Ca₃ZnO₄ (calcium zinc oxide) (Imm2) was studied in DFT (LDA), where its volume equals 14.6 Å³/atom. CoPt₄Al₇ intermetallic (P2/m) (4 GPa) was studied in PET-MAD-S 1.6 (machine-learned potential), where its volume equals 16.3 Å³/atom. ZrTiO₄ (zirconium titanium oxide) (P2/c) (-1.2% biaxial strain parallel to (001)) was studied in rigid-ion Morse (force field), where its volume equals 12.8 Å³/atom. Within DFT-PBEsol, Bi₂CrIrO₆ (bismuth chromium iridium oxide) (P4mm) is found to have a volume of 12.3 Å³/atom. In₄SeS₃ (P-3m1) (P-3m1-type order, 0% pairs of dissimilar atoms) was studied in PBE+D3(BJ), where its volume equals 26.9 Å³/atom. SnSiO₄ (F-43m) (2 GPa) was studied in rigid-ion Morse (force field), where its volume equals 22.1 Å³/atom. Within revTPSS, rutile GeO₂ (+1% biaxial strain parallel to (001)) is found to have a volume of 9.5 Å³/atom. In experiments on unstrained GeO2 (P42/mnm), the volume is 9.26 Å³/atom (diffraction). Within DFT (LDA), SnO2 (C2) is found to have a volume of 26.5 Å³/atom. In experiments on SnO2 (P42/mnm), the volume is 11.92 Å³/atom (diffraction). Within DFT-PBE, PrNi₂Ge₃ (praseodymium nickel germanide) (I4/mmm) is found to have a volume of 17.5 Å³/atom. B2 TiCo (Pm-3m) was studied in DFT (LDA) (remark: doubtful), where its volume equals 12.2 Å³/atom. Within DFT-PBE, monoclinic WO₃ (P2₁/c) is found to have a volume of 13.7 Å³/atom. As measured, it has a volume of 13.24 Å³/atom (diffraction). Within MEAM (force field), MnFe₆Co intermetallic (P4/mmm) (P4/mmm-type order, 0% pairs of dissimilar atoms) is found to have a volume of 11.7 Å³/atom. Ga₂PCl (P3m1) was studied in rev-vdW-DF2, where its volume equals 26.9 Å³/atom. Within DFT-PBE, TaMoCo₆ intermetallic (P4/mmm) is found to have a volume of 11.8 Å³/atom. Within DFT-PBE, ZrOs intermetallic (Pm-3m) (remark: doubtful) is found to have a volume of 17.7 Å³/atom. In experiments on it, the volume is 17.37 Å³/atom (diffraction). Within DFT-PBE, CuSe (copper selenide) (F-43m) is found to have a volume of 20.8 Å³/atom. Experimentally, CuSe (P63/mmc) has a volume of 19.31 Å³/atom (diffraction). TiO₂-II (Pbcn) (+1% biaxial strain parallel to (100)) was studied in GFN1-xTB (tight binding), where its volume equals 9.3 Å³/atom. Experiment gives unstrained TiO2 (P42/mnm) a volume of 10.41 Å³/atom (diffraction). Within r²SCAN+rVV10, LaScTa₂S₈ (lanthanum scandium tantalum sulfide) (Cm) is found to have a volume of 23.6 Å³/atom. GaAl₅P₃Sb₃ (Cm) ([010] axis strained uniaxially by +1%) was studied in PET-OMat-S (machine-learned potential), where its volume equals 25.5 Å³/atom. Cu₂InAlO₄ (copper indium aluminum oxide) (P-3m1) (+3% biaxial strain parallel to (10-10)) was studied in DFT-PBEsol, where its volume equals 12.1 Å³/atom. InTaC₂ (indium tantalum carbide) (P6₃mc) was studied in PET-OMat-S+D3(BJ) (machine-learned potential), where its volume equals 15.3 Å³/atom. γ-InSe (R3m) was studied in PET-MAD-S 1.6+D3(BJ) (machine-learned potential), where its volume equals 29.3 Å³/atom. Within DFT-PBEsol, monoclinic NiP₂ (C2/c) (+1.6% biaxial strain parallel to (100)) is found to have a volume of 14.5 Å³/atom. As measured, unstrained NiP2 (C2/c) has a volume of 14.59 Å³/atom (diffraction). Within WC, Ga₅PAs₄ (I-4) (+0.75% biaxial strain parallel to (001)) is found to have a volume of 22.7 Å³/atom. Within PW91, Sn₂SeTe₃ (Pm) is found to have a volume of 33.1 Å³/atom. Within DFT-PBEsol, Ru₂PtNiGe₄ (ruthenium platinum nickel germanide) (Pm) ([100] axis strained uniaxially by +2%) is found to have a volume of 14.7 Å³/atom. Sr₂CuCoO₆ (strontium copper cobalt oxide) (P4/mmm) ([100] axis strained uniaxially by +1%) was studied in DFT-PBEsol, where its volume equals 11.1 Å³/atom. Na₂AuScF₆ (sodium gold scandium fluoride) (Fm-3m) was studied in PET-MAD-S 1.6 (machine-learned potential), where its volume equals 17.0 Å³/atom. orthorhombic BaF₂ was studied in DFT-PBEsol (remark: doubtful), where its volume equals 17.5 Å³/atom. In experiments on BaF2 (Fm-3m), the volume is 19.86 Å³/atom (diffraction). SrInGe (strontium indium germanide) (Pnma) was studied in DFT-PBEsol, where its volume equals 26.2 Å³/atom. simple cubic Sb was studied in PET-MAD-S 1.6 (machine-learned potential), where its volume equals 29.3 Å³/atom. Experimentally, it has a volume of 31.55 Å³/atom (diffraction). Cu₂AlGaS₄ (copper aluminum gallium sulfide) (I-4) was studied in SevenNet-l3i5 (machine-learned potential), where its volume equals 18.9 Å³/atom.